First-principles data

When EuCuSF in P4/nmm is calculated with GGA-PBEsol, the magnetic moment per atom is 1.75 μ_B/atom.

We ran AFQMC on SrH2S2 in P-3m1 and found that its E$_{coh}$ is 3.562 eV per atom.

When Hf1 Nb1 O6 Pb2 in #107 is calculated with OFR2 (remark: doubtful: it includes the strain energy of another functional's geometry), the energy relative to the P4/mmm phase is 2.99 meV per atom.

We ran r²SCAN on V2RhPd in P4/mmm and found that its near-Fermi-level density of states (DOS, window half-width ≈ 0.2 eV) is 0.921 states/eV per atom and its average band velocity magnitude at E$_F$ is 3.818 10⁵ m/s.

We ran OFR2 on RhSbTe in Pmn21 and found that its reflectance at 589 nm is 52.58 %, its 589 nm refractive index is 4.869, its extinction coefficient k at 589 nm is 2.574, its 193 nm refractive index is 1.503 and its extinction coefficient k at 193 nm is 2.017.

We ran HSE on Cd$_3$ZnS$_4$ in R-3m and found that its average volume per atom is 19.3 A^3/atom.

We ran HSE on SnPbSi6C4Ge4 in Amm2 (remark: doubtful: it includes the strain energy of another functional's geometry) and found that its enthalpy of formation is 0.42 eV per atom.

We ran GFN1-xTB (tight binding) on Al$_5$As$_4$P in I-4 and found that its lowest Γ-point phonon frequency excluding acoustic modes (imaginary reported as negative) is 88.58 cm^-1.

We ran PET-OMat-S (machine-learned potential) on YZn$_2$Ga$_2$ in I4/mmm (remark: without LO-TO splitting) and found that its top zone-centre optical mode is 255 cm^-1.

We ran GGA-PBEsol on Nb$_2$HfO$_6$ in C2/c and found that its near-Fermi-level density of states (DOS, window half-width ≈ 0.4 eV) is 0.200 states/eV per atom.

Measurements on unstrained GeO2 (rutile, P42/mnm) find a band gap of 4.68 eV (10 K, optical absorption). When α-PbO2-type germania (-2% biaxial strain in the (010) plane) is calculated with r2SCANh, the theoretical band-gap energy is 4.11 eV.

When LaTiNi$_2$Ge$_2$ in P-3m1 (+3% biaxial strain in the (0001) plane) is calculated with TM, the near-Fermi-level density of states (DOS, window half-width ≈ 0.2 eV) is 0.719 states/eV per atom.

We ran SCAN on ZnCuAl4O8 in F-43m (at 8 GPa) and found that its near-Fermi-level density of states (DOS, window half-width ≈ 0.4 eV) is 0.220 states/eV per atom, its near-E$_F$ spin polarization is -98.45 % and its maximum local spin moment is 0.656 μB.

We ran OFR2 on MgAg$_2$SiTeSe$_3$ in Cm and found that its enthalpy of formation is -0.45 eV per atom.

When Hg$_3$Sn$_2$Se$_5$ in I4/mmm is calculated with DFT-LDA (remark: doubtful: it includes the strain energy of another functional's geometry), the enthalpy of formation is -0.32 eV per atom.

When InAl2B2Sb4P in Imm2 is calculated with vdW-DF-C09, the theoretical minimum direct energy gap is 0.681 eV.